DFT results

Formula  Space group  Case  Functional  Remark  Result  observed
Mo2As3  C2/m  -  r²SCAN+rVV10  -  volume per atom 17.2 A^3/atom  -
Ag$_2$AlGaSe$_4$  No. 82  +0.8% isotropic strain within the (001) plane  DFT-r2SCAN  -  strain along the (001) plane normal -1.229 %  -
Hf$_3$ZrS$_5$Te$_3$  No. 156  -  sX-LDA  -  calculated band gap E$_g$ 0.00 eV  -
Ba3SrNb2O9  P63/mmc  +3% biaxial strain in the (0001) plane, other dimensions held  DFT-r2SCAN  -  mean nearest-neighbor separation 2.182 Å; shortest Nb–neighbor distance in the first coordination shell 1.888 Å; maximum first-shell bond length around niobium 1.888 Å  -
GeSiO$_4$  No. 5  -  DFT-HSE06  -  calculated direct band gap 6.332 eV  -
C12H6N2O2S  P21/c  at 2 GPa  PBE0  -  calculated band gap E$_g$ 3.51 eV  -
Cd$_4$Hg$_6$TeS$_3$Se$_6$  No. 6  -  DFT-HSE06  -  calculated band gap E$_g$ 0.25 eV  -
MnCo2Pd9  P4/mmm  -  DFT-PBEsol  -  stiffness matrix element C13 165.9 GPa; stiffness matrix element C33 255.7 GPa; stiffness matrix element C44 107.6 GPa; highest spin magnetic moment among all atomic sites 3.890 μ_B; ν$_{VRH}$ 0.330; longitudinal wave velocity of the polycrystalline aggregate 5.148 km s⁻¹  -
C$_8$H$_4$N$_2$S$_2$  No. 14  under an applied pressure of 4.5 GPa  M08-SO  -  calculated direct band gap 5.983 eV  -
Li$_2$TaO$_3$  No. 15  -  DFT (LDA)  -  density of electronic states g(E) within roughly 0.4 eV on either side of the Fermi level 0.309 states/eV per atom  -
V$_4$O$_9$  No. 62  +0.5% [010] uniaxial strain  DFT-PBEsol  -  volume per atom 11.2 A^3/atom  unstrained V4O9 (Pnma): volume 11.76 Å³/atom (diffraction)
Y$_4$ScSb$_5$  No. 87  -  DFT-r2SCAN  -  calculated band gap E$_g$ 0.00 eV  -
n-decane (C$_{10}$H$_{22}$)  -  under an applied pressure of 2 GPa  non-SCC DFTB+LJ (tight binding)  doubtful  direction-averaged hole mass m$_h$ (harmonic mean) 6.405 m₀  -
HfCrAl$_6$  No. 123  120° magnetic spiral  DFT (LDA)  -  magnetization M 0.00 μB per atom  -
AgAlS$_2$  No. 156  shear strain of +3% between the [1$\bar{1}$00] and [0001] directions  DFT-r2SCAN  -  energy difference ΔE with respect to the unstrained lattice 1.129 meV atom⁻¹; shearing stress 0.672 GPa  -
Cs$_2$InBiBr$_6$  No. 225  -  evGW0@PBEsol  -  calculated band gap E$_g$ 1.61 eV  -
NbTiSnS$_6$  No. 156  -  DFT-HSE06  -  calculated band gap E$_g$ 0.00 eV  -
CaGe$_2$Te$_3$  No. 71  -  WC  doubtful  effective mass of electrons 0.11 m₀  -
CoV$_2$Si$_2$  No. 127  -  DFT-r2SCAN  -  density of electronic states g(E) within roughly 0.2 eV on either side of the Fermi level 0.505 states/eV per atom; spin polarisation near the Fermi level 36.21 %; highest spin magnetic moment among all atomic sites 0.828 μ_B  -
CaIrO3-type MgGeO$_3$  -  under an applied pressure of 2 GPa  DFT-HSE06  -  calculated band gap E$_g$ 4.92 eV  MgGeO3 (Pbca) at ambient pressure: optical gap 5.68 eV (polycrystal, 295 K, diffuse reflectance)
CoNiSi$_2$  No. 4  +2.4% isotropic strain within the (010) plane  DFT-r2SCAN  -  volume per atom 11.1 A^3/atom  -
Ni$_2$Ge  No. 189  +1% isotropic strain within the (0001) plane  DFT-PBEsol  -  volume per atom 11.6 A^3/atom  -
C$_6$H$_8$P$_2$O$_4$S  No. 11  -  rVV10  -  effective mass of electrons 2.67 m₀  -
Cd8Ge  I4/mmm  -  DFT-HSE06  -  density of electronic states g(E) within roughly 0.2 eV on either side of the Fermi level 0.254 states/eV per atom  -
CSe$_2$  No. 205  -  WC  doubtful: it includes the strain energy of another functional's geometry  total-energy difference E − E_Pbcn 0.450 meV atom⁻¹  -
Al$_5$BNP$_3$As$_2$  No. 6  -1% isotropic strain within the (100) plane  DFT-HSE06  -  calculated band gap E$_g$ 0.53 eV  -
HfMo2Se4Te2  P3m1  -  rev-vdW-DF2  -  volume per atom 24.0 A^3/atom  -
Zr$_3$TaGe$_2$  No. 164  -  DFT-PBEsol  -  density of electronic states g(E) within roughly 0.2 eV on either side of the Fermi level 0.611 states/eV per atom  -
monoclinic As1 Br5 Sr4  C2/m  -  DFT-r2SCAN  -  calculated band gap E$_g$ 2.24 eV  -
Ba$_2$CaUO$_6$  No. 225  -  MACE-MPA-0 (machine-learned potential)  -  lowest zone-centre optic mode frequency (negative when imaginary) -137.3 cm⁻¹  -
Al5NPAs3  Imm2  on the lattice of Ga5NPAs3  DFT-r2SCAN  -  calculated direct band gap 1.304 eV  -
V$_4$C$_2$GaSn  No. 187  -  MACE-MPA-0 (machine-learned potential)  -  lowest zone-centre optic mode frequency (negative when imaginary) 69.07 cm⁻¹  -